Simulation summary

Q: What does DFT-r2SCAN give for KMgAs (P4/nmm, #129)?
A: The calculated density is 2.86 g cm⁻³, the energy relative to the most stable decomposition products is -123 meV per atom and the crystal binding energy relative to isolated atoms is 2.66 eV/atom.

Q: What does an independent-particle absorption spectrum (r2SCAN, shifted to HSE06's gap) give for Ge7Si9 (P1, #1)?
A: The calculated blueshift of the optical absorption onset from the electronic band gap is 1.17 eV.

Task: estimate the DFT-r2SCAN result for K2Zn6O7 (Pnnm).
Answer: formation energy per atom -1.6 eV/atom

Q: What does r2SCAN+rVV10 give for the (110) surface plane of Hg2CdZnS4 (I-42m, #121)?
A: The E_surf is 0.5 J/m².

Task: estimate the Meep, on r2SCAN+rVV10 result for Al5S8 (F-43m).
Answer: ER of the wire-grid polarizer (WGP) at 193 nm 31.8 dB and wire-grid transmittance T at λ = 193 nm 18 %

Task: estimate the DFT-HSE06 result for CuZn2AlTe4 (I-42m, #121).
Answer: calculated VBM–CBM gap 2.1 eV

Q: What does DFT-r2SCAN give for CeIr2Ge2 (P4/nmm) (remark: the magnetic order is undecided)?
A: The net magnetization is 0.2 μB per atom.

Task: estimate the DFT-r2SCAN result for YCo3 (Cmcm).
Answer: cell volume per atom 15 Å³ per atom
Measurements on YCo3 (R-3m) find a volume of 14.79 Å³/atom (diffraction).

Task: estimate the r2SCAN0 result for SrGa4O7 (C2/c, #15).
Answer: net magnetization 0.0 μB per atom

Q: What does DFT-r2SCAN give for the (101) surface of Sc2Al3 (Fdd2)?
A: The E_surf is 1.4 J/m².

Task: estimate the r2SCAN+rVV10 result for the (110) surface plane of In3GaTe4 (I-42m, #121).
Answer: E_surf 0.3 J/m²

Q: What does DFT-r2SCAN give for CoRu6Si (P4/mmm, #123)?
A: The cell volume per atom is 13 Å³ per atom.

Task: estimate the AMSET (on r2SCAN's bands) result for Sr3SbBr3 (Pm-3m, #221).
Answer: electron mobility in the photodiode 15.5 cm2/V·s and photodiode hole mobility μ_h 21.6 cm2/V·s

Task: estimate the r2SCAN0 result for calcite-type AlBO3 (R-3c).
Answer: net magnetization 0.0 μB per atom

Q: What does r2SCAN+rVV10 give for Cu2HgGeTe2Se2 (C2, #5)?
A: The calculated density is 6.64 g cm⁻³, the energy relative to the most stable decomposition products is 20 meV per atom and the crystal binding energy relative to isolated atoms is 3.13 eV/atom.

Q: What does r2SCAN+rVV10 give for Zr2Co2Zn (P4/mbm)?
A: The net magnetization is 0.0 μB per atom.

Task: estimate the G0W0 from r2SCAN result for LHO pyrochlore.
Answer: G0W0 Fermi surface complexity factor for holes 1.7, G₀W₀ quasiparticle hole mass in the direction of smallest mass 2.00 m₀, G₀W₀ quasiparticle hole mass in the direction of largest mass 2.00 m₀, assured Fermi surface complexity factor for holes from G0W0 1.5 and assured m*_DOS,h (G₀W₀) 2.54 m₀

Q: What does DFT-HSE06 give for AgInSnSe4 (I-4)?
A: The smallest HSE06 direct gap between the first and second conduction bands near the band edge (up to 5 eV) is 1.66 eV.

Q: What does isotropic Eliashberg theory in r2SCAN give for ScTiN2 (R-3m, #166)?
A: The superconducting critical temperature T_c (isotropic Migdal–Eliashberg, r2SCAN, with any spin–orbit coupling correction) is 1.8 K.

Task: estimate the DFT-HSE06 result for BaAgBiSe3 (Cmcm, #63).
Answer: highest Γ-point phonon frequency without LO–TO splitting (HSE06) 161 cm⁻¹

Q: What does DFT-r2SCAN give for La2Al17 (R-3m, #166)?
A: The shear modulus μ is 31 GPa and the elastic modulus is 83 GPa.

Task: estimate the DFT-HSE06 result for CuHgSI (Pna2_1, #33).
Answer: calculated minimum direct energy gap 1.79 eV and calculated E_gap with SO coupling 1.73 eV

Q: What does Boltzmann equation in r2SCAN, with Be's mass set to 112 give for BeSiP2 (I-42d) (temperature: 300, mass of: Be, mass: 112.0)?
A: The coherence fraction κ_C/(κ_P + κ_C) at 300 K from r2SCAN BTE calculations with one element's mass modified is 0.34 %, the four-phonon scattering fraction for heat-carrying modes at 300 K from the Boltzmann transport equation with r2SCAN and an altered atomic mass for one element is 6.3 %, the phonon MFP at 50% κ_L accumulation at 300 K from the r2SCAN BTE with the atomic mass of one element modified is 879.7 nm, the r2SCAN phonon thermal conductivity in the a direction at 300 K from Boltzmann transport theory with one element's mass artificially altered is 39.84 W m⁻¹ K⁻¹, the r2SCAN lattice thermal conductivity κ_lat in the b direction at 300 K from the Boltzmann transport equation with one element's mass altered is 39.84 W m⁻¹ K⁻¹ and the κ_ph ∥ c (300 K, phonon BTE, DFT-r2SCAN, modified mass for one element) is 42.87 W m⁻¹ K⁻¹.

Task: estimate the r2SCAN+rVV10 result for AgInSiS4 (I-4, #82).
Answer: cell volume per atom 24 Å³ per atom

Q: What does DFT-HSE06 give for KNd2NbO6 (C2/m, #12)?
A: The κ_lat (a axis, 300 K, HSE06 BTE) is 3.42 W m⁻¹ K⁻¹, the lattice thermal conductivity along the b axis at 300 K from the Boltzmann transport equation with HSE06 is 4.33 W m⁻¹ K⁻¹, the κ_L,c (300 K, BTE, HSE06) is 2.90 W m⁻¹ K⁻¹, the HSE06 BTE mean free path Λ_50 at 50% thermal conductivity accumulation at 300 K is 29.6 nm, the HSE06-BTE average κ_lat at 300 K with no isotope scattering is 3.55 W m⁻¹ K⁻¹ and the proportion of heat-carrying phonon scattering due to 4-phonon interactions at 300 K (Peierls-Boltzmann equation, HSE06 hybrid functional) is 4.9 %.

Q: What does DFT-r2SCAN give for the (10-10) surface plane of AlTi3N2 MAX phase?
A: The E_surf is 1.8 J/m².

Q: What does DFT-HSE06 give for defect chalcopyrite mercury gallium sulfide (I-4, #82)?
A: The calculated VBM–CBM gap is 2.7 eV.
Experiment gives HgGa2S4 (I-4) a band gap of 2.84 eV.

Q: What does HSE06+D3 give for GaSb3Te6 (R3m, #160)?
A: The calculated VBM–CBM gap is 0.0 eV.

Q: What does r2SCAN+U give for Cu(BrO3)2 (P21)?
A: The cell volume per atom is 14 Å³ per atom.

Q: What does r2SCAN+rVV10 give for the (103) surface plane of La2O2Te (lanthanum oxytelluride) (I4/mmm, #139)?
A: The E_surf is 0.8 J/m².

Task: estimate the DFT-r2SCAN result for Rb2TiSi3O9 (P63/m).
Answer: calculated density 3.60 g cm⁻³, energy relative to the most stable decomposition products -36 meV per atom and crystal binding energy relative to isolated atoms 6.02 eV/atom

Q: What does Boltzmann equation in r2SCAN give for LaGaTeO6 (P-31c)?
A: The relative coherence contribution to the lattice thermal conductivity at 300 K (BTE, r2SCAN) is 5.07 %, the lattice thermal conductivity anisotropy ratio κ_max/κ_min at 300 K (BTE, r2SCAN) is 1.27, the κ_lat along the lowest-conductivity axis (T = 300 K, BTE, r²SCAN) is 5.92 W m⁻¹ K⁻¹, the r2SCAN average phonon linewidth-to-frequency ratio at 300 K is 1.5 % and the mean phonon thermal conductivity at 300 K calculated with the r2SCAN functional is 6.98 W m⁻¹ K⁻¹.